Calculated properties

BaSb2Se4 (space group P21/c) was studied in DFT-HSE06, where its calculated least direct gap equals 1.85 eV.

Na2ZrCl6 (space group P21/c) was studied in DFT-HSE06, where its calculated least direct gap equals 4.95 eV.

CrRbSe4Sn (space group Pm) was studied in DFT-HSE06, where its calculated least direct gap equals 1.54 eV.

Within DFT-HSE06, B3KNa2O6 (space group Cc) is found to have a calculated least direct gap of 5.98 eV.

Within DFT-HSE06, BaCaF8 (space group P2/m) is found to have a calculated least direct gap of 3.41 eV.

Cl6CsCuZr (space group R3m) was studied in DFT-HSE06, where its calculated least direct gap equals 3.26 eV.

Within DFT-HSE06, H6InK2Rh (space group Fm-3m) is found to have a calculated least direct gap of 1.21 eV, a density of 3.64 g/cm³ and an energy above competing phases of 85 meV/atom.

Cl6HfLi2 (space group P-31m) was studied in DFT-HSE06, where its calculated least direct gap equals 5.54 eV.

Within PBE0, AgAlTe2 (space group I-42d) is found to have a calculated least direct gap of 2.72 eV, a calculated band gap with spin-orbit coupling of 2.51 eV and a density of 5.26 g/cm³. In the lab, it shows a band gap of 2.35 eV and a band gap of 2.2 eV (chalcopyrite).

Within PBE0, CaFHO (space group P213) is found to have a calculated least direct gap of 8.10 eV and a density of 2.72 g/cm³.

Within DFT-HSE06, AlBMgO4 (space group Pnma) is found to have a calculated least direct gap of 8.41 eV, a density of 3.46 g/cm³ and an energy above competing phases of -14 meV/atom. Measurements on it find a density of 3.48 g/cm³ (sinhalite, specific gravity).

Within DFT-HSE06, Ca2SbTe4Tl (space group Cmmm) is found to have a calculated least direct gap of 0.72 eV.

Within DFT-HSE06, K2ThO3 (space group C2/m) is found to have a calculated least direct gap of 5.27 eV.

Within DFT-HSE06, HNa2SbSr (space group P4/mbm) is found to have a calculated least direct gap of 0.84 eV and a calculated band gap with spin-orbit coupling of 0.61 eV.

AsHgO4Zn (space group P-1) was studied in DFT-r2SCAN, where its calculated least direct gap equals 3.35 eV.

CeHgN2 (space group R-3m) was studied in DFT-r2SCAN, where its calculated least direct gap equals 1.54 eV.